AgScMg$_2$ in F-43m, No. 216 by DFT (PBEsol) => Debye temperature from elastic constants 331.9 K
ordered Hg$_{0.25}$Cd$_{0.75}$S$_{0.25}$Te$_{0.75}$ in P3m1, No. 156 by DFT-LDA => average volume per atom 30.9 Å³ per atom
AlPtSr$_2$ in R3m, No. 160, +2% uniaxial strain along [11-20], other dimensions held by HISS => N(E) within ~0.2 eV of E$_F$ 0.659 states/eV per atom, average Fermi velocity 5.471 10⁵ m/s, E$_{strained}$ − E$_{unstrained}$ 2.424 meV/atom, σ (uniaxial, tension positive) 1.037 GPa
ordered Bi$_2$Te$_{1.5}$S$_{1.5}$ in Pmn2$_1$, No. 31, +0.75% shear strain between [010] and [100] by HSE06+D3(BJ) => theoretical minimum direct band gap 1.254 eV; vs experiment: unstrained Bi2Te1.5S1.5 (alloy, R-3m): band gap = 0.2 eV (ARPES at 10-80 K)
MoPt in Amm2 by hybrid DFT (HSE06) => N(E) within ~0.2 eV of E$_F$ 0.530 states/eV per atom
MgSrPO$_4$F in C2/c, No. 15 by hybrid DFT (HSE06) => bulk modulus K 95 GPa
Zr$_2$YN$_3$ in P-3m1, No. 164 by HISS => theoretical bandgap 0.00 eV
strontium thioaluminate (SrAl$_2$S$_4$) in I422, No. 97 by PET-OMat-S (machine-learned potential) => lowest zone-center optical phonon frequency (negative if imaginary) 57.51 cm^-1